First-principles data

Ga$_{5}$BAs$_{6}$ (space group P3m1) (biaxial ε$_{∥}$ = -1.5%, (10$\bar{1}$0) plane) was studied in SevenNet-l3i5 (machine-learned potential), where its V/N equals 22 Å^3/atom. In the lab, InS (Pnnm) shows a volume of 23.29 Å³/atom (diffraction). Within DFT-LDA, InS (space group Pnnm) (starting from orthorhombic Pnnm) (remark: doubtful: it relaxed to a cell whose proportions differ from the given one's by over 8%) is found to have a V/N of 22 Å^3/atom. Within GGA-PBE, NiCoIrSi$_{6}$ (space group Imm2) is found to have a V/N of 14 Å^3/atom. Within PET-OMat-S (machine-learned potential), WSnO$_{5}$ (space group I4mm) (at a pressure of 1.5 GPa) is found to have a V/N of 19 Å^3/atom. NiTiSi$_{2}$ (space group Pmn2$_{1}$) (biaxial ε$_{∥}$ = +1.6%, (001) plane) was studied in GGA-PBEsol, where its V/N equals 13 Å^3/atom. In experiments on RuO2 (P42/mnm), the volume is 10.46 Å³/atom (diffraction). RuO$_{2}$ (space group P4$_{2}$/mnm) was studied in GGA-PBE, where its V/N equals 11 Å^3/atom. As measured, TiBaO3 (Amm2) has a volume of 12.85 Å³/atom (diffraction). orthorhombic TiBaO$_{3}$ was studied in optB88-vdW, where its V/N equals 13 Å^3/atom. Within PET-MAD-S 1.6 (machine-learned potential), VTi$_{2}$CN$_{2}$ (space group P$\bar{3}$m1) ([0001] axis strained uniaxially by +0.8%) is found to have a V/N of 9 Å^3/atom. InB$_{3}$N$_{4}$ (space group P$\bar{6}$m2) was studied in rev-vdW-DF2, where its V/N equals 12 Å^3/atom. Within r2SCAN meta-GGA, Ge$_{7}$C (space group Amm2) is found to have a V/N of 20 Å^3/atom. ZnMg$_{3}$O$_{4}$ (space group Cmmm) was studied in rigid-ion Morse (force field), where its V/N equals 9 Å^3/atom. Within PBE+U, W$_{2}$VAgO$_{8}$ (space group C2/c) is found to have a V/N of 12 Å^3/atom. CSi$_{7}$ (space group R3) ([11$\bar{2}$0] axis strained uniaxially by -0.5%) was studied in MEAM (force field), where its V/N equals 16 Å^3/atom. Within PET-OMat-S (machine-learned potential), MoWNb$_{2}$ (space group P2/m) (biaxial ε$_{∥}$ = -1.2%, (100) plane) is found to have a V/N of 17 Å^3/atom. CuIn4 (space group I4/mmm) (-1.5% uniaxial strain along [100]) was studied in GGA-PBE, where its V/N equals 24 Å^3/atom. Ru$_{2}$GeSi (space group P4/mmm) (biaxial ε$_{∥}$ = -1%, (110) plane) was studied in r2SCAN meta-GGA, where its V/N equals 13 Å^3/atom.